DFT results

HSE run on Pd5Au (space group P4/mmm) finished: density of states N(E) averaged over approximately E_F ± 0.2 eV = 0.966 states/eV per atom, isotropic shear modulus μ (Hill approximation) = 33.34 GPa, Hill-averaged Young's modulus = 93.87 GPa, stiffness matrix element C11 = 248.0 GPa, stiffness matrix element C12 = 98.85 GPa, stiffness matrix element C13 = 162.8 GPa
WC run on FeCo2Pb (space group Fm-3m) finished: density of states N(E) averaged over approximately E_F ± 0.2 eV = 1.297 states/eV per atom, average v_F = 1.790 10⁵ m/s, spin polarization near the Fermi level = -71.35 %, maximum spin magnetic moment on a single atom = 3.001 Bohr magnetons
r²SCAN run on WRu2Co (space group R-3m) finished: density of states N(E) averaged over approximately E_F ± 0.2 eV = 0.825 states/eV per atom, average v_F = 4.632 10⁵ m/s, spin polarization near the Fermi level = -30.11 %, maximum spin magnetic moment on a single atom = 2.068 Bohr magnetons
WC run on Ru3Pt (space group Imm2), +4.5% shear strain between [100] and [010] finished: density of states N(E) averaged over approximately E_F ± 0.2 eV = 1.078 states/eV per atom, average v_F = 3.802 10⁵ m/s
HSE06+D3(BJ) run on HfZr2STe5 (space group Cm) finished: density of states N(E) averaged over approximately E_F ± 0.2 eV = 0.112 states/eV per atom
GAM run on TiCo4Ir3 (space group I4/mmm), at 9 GPa (remark: doubtful) finished: density of states N(E) averaged over approximately E_F ± 0.2 eV = 1.409 states/eV per atom, spin polarization near the Fermi level = -70.72 %, maximum spin magnetic moment on a single atom = 1.830 Bohr magnetons
PBEsol+SOC run on SrPtCu4 (space group P-6m2) finished: density of states N(E) averaged over approximately E_F ± 0.2 eV = 0.298 states/eV per atom
rVV10 run on TiSnTaS6 (space group P3m1), +1% uniaxial strain along [11-20] finished: density of states N(E) averaged over approximately E_F ± 0.2 eV = 0.348 states/eV per atom, strain energy per atom = 0.824 meV/atom, tension-positive uniaxial stress = 1.224 GPa
OFR2 run on AlB3As4 (space group R3m), on the lattice of AlB3P4 finished: density of states N(E) averaged over approximately E_F ± 0.2 eV = 0.102 states/eV per atom
GGA-PBEsol run on CaPtGa6 (space group P4/mmm), -0.5% biaxial strain in the (001) plane finished: density of states N(E) averaged over approximately E_F ± 0.2 eV = 0.296 states/eV per atom, strain energy per atom = 0.290 meV/atom, direction-averaged in-plane stress σ_ip (positive for tension) = -0.282 GPa
PBEsol+SOC run on NaNdO2 (space group R-3m) finished: density of states N(E) averaged over approximately E_F ± 0.2 eV = 1.127 states/eV per atom, maximum spin magnetic moment on a single atom = 2.798 Bohr magnetons, largest magnitude of the atomic orbital moment μ_L = 1.676 Bohr magnetons
PBEsol+SOC run on CoPtCu6 (space group P-6m2) finished: density of states N(E) averaged over approximately E_F ± 0.2 eV = 0.884 states/eV per atom, maximum spin magnetic moment on a single atom = 1.495 Bohr magnetons, largest magnitude of the atomic orbital moment μ_L = 0.151 Bohr magnetons
PBEsol+SOC run on hcp Co (space group P63/mmc), -2.4% uniaxial strain along [1-100], other dimensions held finished: density of states N(E) averaged over approximately E_F ± 0.2 eV = 0.856 states/eV per atom, maximum spin magnetic moment on a single atom = 1.541 Bohr magnetons, largest magnitude of the atomic orbital moment μ_L = 0.064 Bohr magnetons; vs lab value: unstrained Co (P63/mmc): ordered moment = 1.71 μB (powder, for Co)
rev-vdW-DF2 run on Ti3S3SeTe2 (space group Cm) finished: density of states N(E) averaged over approximately E_F ± 0.2 eV = 0.351 states/eV per atom
revTPSS run on Mg2SnHg2S5 (space group R3m) finished: density of states N(E) averaged over approximately E_F ± 0.2 eV = 0.146 states/eV per atom
r²SCAN run on Cd2SnS2Te (space group P-3m1) finished: density of states N(E) averaged over approximately E_F ± 0.2 eV = 0.098 states/eV per atom
LDA run on TiCo2B4 (space group Immm) finished: density of states N(E) averaged over approximately E_F ± 0.2 eV = 0.462 states/eV per atom
HISS run on Pt2Ni2AgRu3 (space group I4mm) finished: density of states N(E) averaged over approximately E_F ± 0.2 eV = 0.816 states/eV per atom
LDA run on Ni2AuZn (space group P4/mmm), at 5 GPa finished: density of states N(E) averaged over approximately E_F ± 0.2 eV = 1.001 states/eV per atom, average v_F = 2.698 10⁵ m/s, spin polarization near the Fermi level = -24.38 %, maximum spin magnetic moment on a single atom = 0.177 Bohr magnetons
r²SCAN run on Nb5W4 (space group I4/mmm) finished: density of states N(E) averaged over approximately E_F ± 0.2 eV = 0.774 states/eV per atom
LDA run on La3Tl (space group Pm-3m) finished: density of states N(E) averaged over approximately E_F ± 0.2 eV = 1.353 states/eV per atom, average v_F = 3.085 10⁵ m/s
r2SCAN+SOC run on CsCl-type InLa (space group Pm-3m) finished: density of states N(E) averaged over approximately E_F ± 0.2 eV = 0.460 states/eV per atom, average v_F = 4.090 10⁵ m/s
HSE run on MAX-phase Ti2GaN finished: density of states N(E) averaged over approximately E_F ± 0.2 eV = 0.313 states/eV per atom
GGA-PBEsol run on rhombohedral Bi (space group R-3m), +0.75% uniaxial strain along [11-20] (remark: doubtful: the k-mesh, or the interpolation on it, may be too coarse) finished: density of states N(E) averaged over approximately E_F ± 0.2 eV = 0.113 states/eV per atom
MVS run on Co2AuSn (space group P4/mmm), -1% biaxial strain in the (100) plane finished: density of states N(E) averaged over approximately E_F ± 0.2 eV = 1.124 states/eV per atom, average v_F = 2.569 10⁵ m/s, spin polarization near the Fermi level = -64.31 %, maximum spin magnetic moment on a single atom = 1.382 Bohr magnetons
LDA run on TiWAlC (space group P-3m1) finished: density of states N(E) averaged over approximately E_F ± 0.2 eV = 0.333 states/eV per atom
revTPSS run on ordered Sn0.5Ge0.5 (space group C2/m), -3.6% biaxial strain in the (010) plane, other dimensions held finished: density of states N(E) averaged over approximately E_F ± 0.2 eV = 0.383 states/eV per atom, strain energy per atom = 34.43 meV/atom, direction-averaged in-plane stress σ_ip (positive for tension) = -7.775 GPa
GGA-PBEsol run on Pd2NiSi2 (space group P3m1) finished: density of states N(E) averaged over approximately E_F ± 0.2 eV = 0.651 states/eV per atom
LDA (VWN) run on FeRu3 (space group Pmm2) finished: density of states N(E) averaged over approximately E_F ± 0.2 eV = 0.941 states/eV per atom, average v_F = 4.236 10⁵ m/s
r²SCAN run on BaCu2SnGe (space group I4mm) finished: density of states N(E) averaged over approximately E_F ± 0.2 eV = 0.377 states/eV per atom
r²SCAN run on Mn3Co (space group I4/mmm) finished: density of states N(E) averaged over approximately E_F ± 0.2 eV = 1.342 states/eV per atom
optPBE-vdW run on Mn2Co4AlSn (space group R-3m) finished: density of states N(E) averaged over approximately E_F ± 0.2 eV = 0.453 states/eV per atom, spin polarization near the Fermi level = 74.83 %, maximum spin magnetic moment on a single atom = 2.922 Bohr magnetons